| compound | symmetry | case | functional | remark | result | lab value |
|---|---|---|---|---|---|---|
| bixbyite In₂O₃ | - | biaxial ε∥ = -1.2%, (001) plane | r2SCAN meta-GGA | without LO-TO splitting | highest phonon wavenumber at q = 0 (without LO–TO splitting) 633 cm-1 | unstrained In2O3 (cubic bixbyite, Ia-3): highest zone-centre phonon = 628 cm⁻¹ (powder, 300 K, Raman scattering) |
| rhombohedral CrZnSn₂O₆ | #146 | - | r2SCAN meta-GGA | - | magnetization M 0.36 μB per atom | - |
| trigonal LiScSTe | #156 | - | GGA-PBEsol | doubtful | one-third of the trace of the high-frequency dielectric tensor 8.311; directionally averaged long-wavelength refractive index 2.883 | - |
| rhombohedral LaAl₄AgS₈ | #160 | - | MVS | - | harmonic average of the effective mass of holes over crystal directions 0.899 mₑ | - |